LDA gives Cd$_4$CuGaO$_6$ (cadmium copper gallium oxide) (P2/m) a volume of 11.5 Å³ per atom. PET-MAD-S 1.6 (machine-learned potential) gives Hf$_3$Zr$_3$TiN$_7$ (hafnium zirconium titanium nitride) (I4mm) (-2.4% biaxial strain in the (100) plane) a volume of 11.3 Å³ per atom. MACE-MPA-0 (machine-learned potential) gives YScBi2O6 (R3) a volume of 15.2 Å³ per atom. r2SCAN gives Ta$_2$NbVO$_{10}$ (tantalum niobium vanadium oxide) (Pm) (-2.4% biaxial strain in the (001) plane) a volume of 13.1 Å³ per atom. PBEsol gives SnSi$_5$ (tin silicide) (Imm2) a volume of 22.1 Å³ per atom. PET-OMAD-S (machine-learned potential) gives AlAsInSb (R3m) a volume of 28.4 Å³ per atom. EAM (force field) gives WCoAl (P3112) a volume of 15.1 Å³ per atom. MACE-MPA-0 (machine-learned potential) predicts that GeHfO4 (P21/c) has a volume of 11.1 Å³ per atom. Measurements on GeHfO4 (I41/a) find a volume of 10.34 Å³/atom (diffraction).